1. tetragonal MgFeGe [P4/nmm, no. 129]: r2SCAN magnetic moment per atom 0.84 μB per atom
2. orthorhombic BaLaScZrO6 [Pmc2_1, no. 26]: r2SCAN (remark: without LO-TO splitting) maximum zone-center phonon frequency (no LO-TO splitting) 760 cm-1
3. TiGa3 [Pm-3m]: r²SCAN, from the Fermi surface average plasma frequency 6.80 eV
4. orthorhombic Lu3BS6 [Cmc2_1, no. 36], gap: HSE06: MPB, on r²SCAN+D3 with the gap of HSE06 lower wavelength bound of a waveguide's anomalous-dispersion regime 667 nm
5. rhombohedral LiVO3 [R3c, no. 161]: r²SCANh calculated minimum direct band gap 3.91 eV, D_calc 3.76 g cm⁻³, formation energy with respect to competing phases 33 meV atom⁻¹ [measured: LiVO3 (C2/c): band gap 3.1 eV (powder, 295 K, diffuse reflectance); LiVO3 (monoclinic, C2/c): density 3.0005 g/cm³]
6. tetragonal OsB4 [I4_1/acd, no. 142]: HSE06 formation energy -0.10 eV atom⁻¹
7. Be2SiO4 [R-3]: r2SCAN B0 191 GPa [measured: bulk modulus 212.8 GPa (isotropic average of measured elastic constants)]
8. trigonal HgSiN [P-3m1, no. 164]: r²SCAN+rVV10 magnetic moment per atom 0.00 μB per atom